First-principles data

HSE06 hybrid DFT gives AlB2-type zirconium diboride (#191) (uniaxially strained by -1.6% along [1-100]) a mean atomic volume of 10.0 Å³ per atom. Experiment gives unstrained ZrB2 (P6/mmm) a volume of 10.18 Å³/atom (diffraction).